First-principles data

Cu4SrBaO4 (I-4m2) by PBEsol (remark: doubtful) -> lattice constant c 9.864 Å
CaCuZn2 (R3m) by r2SCAN (remark: doubtful: two programs disagree under PBEsol) -> lattice constant c 15.17 Å
scheelite scandium vanadate, (110) in-plane biaxial strain of -2% by r2SCAN -> lattice constant c 10.41 Å, density 4.320 g/cm³, mean distance to the nearest neighbour 1.802 Å, shortest distance from V to its first shell of neighbours 1.709 Å, longest distance from V to its first shell of neighbours 1.749 Å, strain normal to the (110) plane 2.450 %; vs experiment: unstrained ScVO4 (I41/amd): density 3600 kg/m³
VTaMgO2F8 (Cm) by r2SCAN+D3(BJ) (remark: doubtful: two programs disagree under rVV10) -> lattice constant c 7.547 Å
alpha-lead monoxide (P4/nmm), -0.8% uniaxial strain parallel to [100] by r2SCAN+rVV10 -> lattice constant c 5.011 Å, density 9.346 g/cm³, mean distance to the nearest neighbour 2.310 Å, shortest distance from O to its first shell of neighbours 2.310 Å, longest distance from O to its first shell of neighbours 2.320 Å, mean transverse strain 0.394 %; vs experiment: unstrained PbO (litharge, P4/nmm): density 9.14 g/cm³ (printed as specific gravity); unstrained PbO (red, PH4I type (B10), P4/nmm): a = 3.96, c = 5 Å
V2YLaO8 (I-4), (100) in-plane biaxial strain of -1% by r2SCAN -> lattice constant c 11.46 Å, density 5.066 g/cm³, mean distance to the nearest neighbour 1.837 Å, shortest distance from O to its first shell of neighbours 1.716 Å, longest distance from O to its first shell of neighbours 1.722 Å, strain normal to the (100) plane 1.067 %
Nb2C (niobium subcarbide) (P-3m1), (10-10) in-plane biaxial strain of +2.4% by r2SCAN -> lattice constant c 5.093 Å, density 7.549 g/cm³, mean distance to the nearest neighbour 2.182 Å, shortest distance from Nb to its first shell of neighbours 2.182 Å, longest distance from Nb to its first shell of neighbours 2.226 Å, strain normal to the (10-10) plane -1.837 %; vs experiment: unstrained Nb2C (Mo2C type, P-3m1): a = 3.122, c = 4.964 Å, density 7.85 g/cm³ (x-ray)
SnAg2MgSe4 (I-42m), (100) in-plane biaxial strain of +0.5% by HSE06 -> lattice constant c 12.54 Å, density 5.054 g/cm³, mean distance to the nearest neighbour 2.588 Å, shortest distance from Mg to its first shell of neighbours 2.609 Å, longest distance from Mg to its first shell of neighbours 2.609 Å, strain normal to the (100) plane -0.723 %
scheelite zirconium germanate, (100) in-plane biaxial strain of -1.6% by HSE06 -> lattice constant c 10.38 Å, density 6.188 g/cm³, mean distance to the nearest neighbour 1.824 Å, shortest distance from O to its first shell of neighbours 1.759 Å, longest distance from O to its first shell of neighbours 1.765 Å, strain normal to the (100) plane 1.251 %; vs experiment: unstrained ZrGeO4 (scheelite, I41/a): a = 4.871, c = 10.57 Å
MnCuGdGe2 (I-4m2), (100) in-plane biaxial strain of -1.2% by PBEsol -> lattice constant c 10.35 Å, density 8.429 g/cm³, mean distance to the nearest neighbour 2.543 Å, shortest distance from Cu to its first shell of neighbours 2.405 Å, longest distance from Cu to its first shell of neighbours 2.419 Å, strain normal to the (100) plane 0.984 %
Cd3ZnSeTe3 (R3m), -1.5% biaxial strain in the (10-10) plane by HSE06 -> lattice constant c 43.45 Å, density 5.684 g/cm³, mean distance to the nearest neighbour 2.682 Å, shortest distance from Cd to its first shell of neighbours 2.695 Å, longest distance from Cd to its first shell of neighbours 2.814 Å, strain normal to the (10-10) plane 1.423 %
CaSnO3 (calcium tin oxide) (R-3), -2% uniaxial strain parallel to [11-20] by HSE06 -> lattice constant c 15.40 Å, density 5.177 g/cm³, mean distance to the nearest neighbour 2.089 Å, shortest distance from Ca to its first shell of neighbours 2.276 Å, longest distance from Ca to its first shell of neighbours 2.490 Å, mean transverse strain 0.704 %; vs experiment: unstrained CaSnO3 (R-3): a = 5.487, c = 15.287 Å (diffraction); unstrained CaSnO3 (perovskite type, Pnma): density 5.572 g/cm³ (X-ray cell volume)
VCdAgSO3 (P1) by PBEsol (remark: doubtful) -> lattice constant c 5.370 Å
beta-copper iodide (P-3m1) by HSE06+D3 (remark: doubtful: two programs disagree under rVV10) -> lattice constant c 7.376 Å
CdAg2GeS4 (I-42m), +1% uniaxial strain parallel to [100] by HSE06 -> lattice constant c 11.74 Å, density 4.713 g/cm³, mean distance to the nearest neighbour 2.358 Å, shortest distance from S to its first shell of neighbours 2.234 Å, longest distance from S to its first shell of neighbours 2.573 Å, mean transverse strain -0.413 %; vs experiment: unstrained CdAg2GeS4 (orthorhombic, Pmn2_1, Pmn21): density 4.8334 g/cm³ (X-ray density)
Cd3Mg2Te5 (I-4m2), +1.6% uniaxial strain parallel to [100] by r2SCAN -> lattice constant c 32.09 Å, density 4.882 g/cm³, mean distance to the nearest neighbour 2.818 Å, shortest distance from Cd to its first shell of neighbours 2.839 Å, longest distance from Cd to its first shell of neighbours 2.851 Å, mean transverse strain -0.551 %